DFT results

PET-OMAD-S (machine-learned potential) predicts that B1 RbBr (at a pressure of 4.5 GPa) has a compression modulus of 35 GPa. When RbBr (Fm-3m) at ambient pressure is measured, the bulk modulus is 13.7 GPa (295 K, average of room-temperature measurements in Landolt-Börnstein).

PET-OMAD-S (machine-learned potential) predicts that Sc2InYN4 (space group R-3m) has an average volume per atom of 12.3 Å^3/atom.

DFT (PBEsol) predicts that TiNiGe half-Heusler has a compression modulus of 160 GPa.

r2SCAN meta-GGA gives D022 VAl3 (+3% strain applied along the [110] axis) a calculated energy band gap of 0.00 eV.

DFT (PBEsol) predicts that Li6BiSb (space group P4/mmm) (superlattice with 1/1 periodicity) has a calculated energy band gap of 0.41 eV.

DFT (PBEsol) gives Ru2Ti3 (space group I4/mmm) (cell parameters taken from Ru2Al3) an average nearest-neighbour interatomic distance of 2.573 Å and an avg. NN distance at the Ti site (14 neighbors) of 2.774 Å.

DFT (PBEsol) predicts that antifluorite Li2O has a compression modulus of 84 GPa. When it is measured, the bulk modulus is 82 GPa (300 K, from elastic constants by inelastic neutron scattering).

DFT-LDA predicts that rock-salt PbS (at a pressure of 2 GPa) has an average volume per atom of 24.1 Å^3/atom. Experimentally, PbS (Fm-3m) at ambient pressure has a volume of 25.98 Å³/atom (200 K, diffraction).